| compound | space group | observed | method | remark | total magnetic moment per atom [Bohr magnetons per atom] |
|---|---|---|---|---|---|
| beta-tridymite SiO2 | P63/mmc | - | DFT-PBE | - | 0.0 |
| LiCa2Zn | Pmma | - | DFT-r2SCAN | - | 0.0 |
| Mg5Ag | Pmmn, no. 59 | - | DFT-r2SCAN | - | 0.0 |
| Li2Zn3O4 | Cmcm, no. 63 | - | DFT-r2SCAN | - | 0.0 |
| vanadium ferrite | P2/m, no. 10 | Fe2VO4 (cubic inverse spinel, Fd-3m): saturation moment per atom 0.1043 μB (powder, 77 K, magnetometry) | DFT-r2SCAN | - | 1.0 |
| Fe2In2Cr7S16 | Pm | - | DFT-r2SCAN | - | 0.4 |
| CaNiRh | Imma, no. 74 | - | DFT-r2SCAN | - | 0.0 |
| strontium zirconium oxide | Imma, no. 74 | - | r2SCAN+U | - | 0.0 |
| HfMoO5 | C2/c | - | DFT-PBE | - | 0.0 |
| Al2SiO2N2 | P21/m, no. 11 | - | DFT-r2SCAN | - | 0.0 |
| Dy4Ni2InGe4 | C2/m | - | DFT-r2SCAN | 4f moments left out | 0.0 |
| AlSi2N3H2 | Cmc21, no. 36 | - | DFT-PBE | - | 0.0 |
| TiPt2 | I4/mmm, no. 139 | - | DFT-r2SCAN | - | 0.0 |
| TlHg2ScF6 | Pmmm | - | r2SCAN+rVV10 | - | 0.0 |
| KNaCoO3 | P21 | - | r2SCAN+U | - | 0.0 |
| Li2HgSn | P4/nmm, no. 129 | - | DFT-r2SCAN | - | 0.0 |
| TaNi4 | I4/m, no. 87 | - | DFT-PBE | - | 0.0 |
| TmBi2O4Br | P4/mmm, no. 123 | - | r2SCAN+rVV10 | 4f moments left out | 0.0 |
| Co9Pt | Amm2 | - | DFT-r2SCAN | - | 1.7 |
| BaSnF4 | P4/nmm | - | DFT-PBE | - | 0.0 |
| CsCoF4 | P4/mmm, no. 123 | - | DFT-PBE | - | 0.0 |
| KFeGeO4 | Cc, no. 9 | - | r2SCAN+U | - | 0.0 |
| KPd2P | P4/nmm, no. 129 | - | DFT-r2SCAN | - | 0.0 |
| K4Cu3MnF12 | P42/mmc, no. 131 | - | DFT-r2SCAN | the magnetic order is undecided | 0.1 |